BaSnSe2S (space group Pnma) / HSE06 / calculated minimum vertical gap between the valence and conduction bands: 1.39 eV
hexagonal Ca2Lu3Bi3 (space group P63/mcm, #193) / r2SCAN / formation energy per atom: -0.72 eV per atom
orthorhombic Ca2PtGa (space group Amm2, #38) / r2SCAN / average volume per atom: 24.8 Å³ per atom
cubic LaNiBi (space group F-43m, #216) / r2SCAN / calculated minimum vertical gap between the valence and conduction bands: 0.88 eV
Ca2InAl3P4 (space group P3m1) / HSE06 / calculated minimum vertical gap between the valence and conduction bands: 2.11 eV
orthorhombic Li9Ni2O4F5 (space group Immm, #71) / r2SCAN+rVV10 / average volume per atom: 8.5 Å³ per atom
monoclinic BeCoTe2O6 (space group P21, #4) / r2SCAN+U / density ρ: 5.17 g/cm³ / formation energy with respect to competing phases: 79 meV atom⁻¹
tetragonal Tl2HgSnS4 (space group I-42m, #121) / HSEsol / formation energy per atom: -0.38 eV per atom
monoclinic PbV3O6(PO4) (space group P21/c, #14) / r2SCAN+U / density ρ: 4.68 g/cm³ / formation energy with respect to competing phases: 2 meV atom⁻¹
orthorhombic MoRuP / HSE06 / calculated electronic band gap: 0.00 eV; vs lab value: band gap = 0 eV (a metal, no gap)
rhombohedral ScAlTe3 (space group R3m, #160) / rev-vdW-DF2 / formation energy per atom: -0.83 eV per atom
hexagonal Mn2(CN2)S (space group P-6m2, #187) / r2SCAN / average volume per atom: 13.4 Å³ per atom